First-principles data

crystal	space group	case	functional	remark	calculated minimum direct energy gap [eV]	experiment
cubic La2O3	-	-	B3LYP	-	5.44	La2O3 (C-form, Ia-3): optical gap 5.6 eV (film, onset of strong absorption, UV absorption edge)
CdO	Fm-3m	-	PBE0	-	2.92	smallest direct gap 2.35 eV (295 K)
BaHo2CuO5	Pnma	-	PBE0	4f levels left out	4.55	-
Tb4GaSbS9	Aea2	on the r2SCAN structure	PBEsol-1/2	4f levels left out	3.27	band gap 2.44 eV (orthorhombic)
OsSb2	Pnnm	-	HSEsol	-	1.46	-
tetragonal PtS	-	-	r²SCANh	-	1.56	optical gap 0.8 eV (300 K, direct)
stannite Cu2CoSnS4	-	-	rVV10	-	0.11	-
tetragonal scheelite BiVO4	I41/a	on the r2SCAN structure	r²SCAN0	-	4.31	-
cubic Mg2Ge	-	at the r²SCAN equilibrium geometry	G0W0 from HSE06	-	1.96	smallest direct gap 1.64 eV (antifluorite, E0 transition at k = 0, tentative assignment, electroreflectance)
melilite-type Sr2CdGe2OS6	-	at the r²SCAN equilibrium geometry	TASK	-	3.81	band gap 3.13 eV (tetragonal)
braunite Mn7SiO12	-	-	AM05	-	0.11	-
orthorhombic EuZnGeS4	Fddd	-	DFT-HSE06	-	1.26	EuZnGeS4 (orthorhombic, Fdd2): band gap 2.26 eV (single crystal)
tetragonal Na2MnGe2Se6	I4/mcm	structure from r2SCAN with the rVV10 vdW correction	CAM-B3LYP	-	5.08	-
Pd(IO3)2	Pbca	-	DFT-HSE06	-	3.22	-
pyrophanite (MnTiO3)	-	-	r²SCANh	-	3.15	-
monoclinic ZnB12O14(OH)10	P21/c	structure from r2SCAN with the rVV10 vdW correction	G0W0 from r²SCAN	-	9.52	-
monoclinic AlCl3	C2/m	-	revPBE	it relaxed far from the starting structure	5.46	-
rutile SnO2	P42/mnm	-	BLYP	-	0.40	band gap 3.6 eV (bulk)
defect chalcopyrite CdGa2S4	I-4	-	DFT-PBE	-	2.09	smallest direct gap 3.25 eV (thiogallate, 300 K, forbidden transition, optical)
orthorhombic Cs2MgSn3Se8	P212121	-	HSE06+D3	-	2.10	band gap 1.92 eV (orthorhombic)
alpha-SeO2	-	-	DFT-HSE06	-	5.60	-
K2Mg(CO3)2	R-3m	-	HSEsol	-	6.19	-
tetragonal Mn3O4	I41/amd	geometry optimized at the r²SCAN+U level	LC-ωPBE	-	8.17	-
cubic Rb2SnBr6	-	-	r²SCAN0	-	3.44	-
chalcopyrite CdGeP2	I-42d	at the r²SCAN equilibrium geometry	DD-r²SCANH with spin-orbit coupling	-	1.70	band gap 1.72 eV (chalcopyrite, 300 K, direct, undoped)
chalcopyrite AgGaS2	I-42d	-	r²SCAN-L	-	1.33	band gap 2.55 eV (chalcopyrite)
orthorhombic LiGaS2	Pna21	at the r²SCAN equilibrium geometry	DD-r²SCANH with spin-orbit coupling	-	5.05	optical gap 4.02 eV (at 80 K, from a Tauc plot of absorption, on a single crystal)
monoclinic NaBa2Cu3S5	C2/m	at the r²SCAN equilibrium geometry	mBJ	-	1.28	-
tetragonal Bi2O2Se	I4/mmm	at the r²SCAN equilibrium geometry	G0W0 from PBE	-	1.98	-
rutile GeO2	P42/mnm	-	HSEsol	-	4.04	band gap 4.68 eV (rutile, 10 K, optical absorption)
ScAlO3 perovskite	-	-	optB86b-vdW	-	4.81	-
rock-salt NaF	Fm-3m	-	revPBE+D3	-	6.52	band gap 11.5 eV